Simulation summary

Experimentally, Ce2InGe2 (P4/mbm) has a = 7.563, c = 4.381 Å (diffraction). Calculations on tetragonal Ce₂InGe₂ [P4/mbm] with PBEsol yield a lattice parameter a of 7.328 Å and a unit-cell edge length c of 4.331 Å. Calculations on Pb substituting for Y (site 2 of 2) in YInO3 [P63cm] (1 in 6) with MS2 yield a total spin magnetic moment of the cell of 0.963 μ_B and a max. atomic spin moment ms of 0.248 μ_B. With HSE06, we obtain for the (001) surface plane of tetragonal Ti₈Al [I4/mmm] (film thickness 3.9 Å) a theoretical bandgap energy of 0.00 eV. With r2SCAN, we obtain for tetragonal Pt₃Ni₅ [P4/mmm] a shear sound speed (polycrystalline) of 2.540 km s⁻¹ and a Debye temperature ΘD from the average sound velocity of 364.9 K.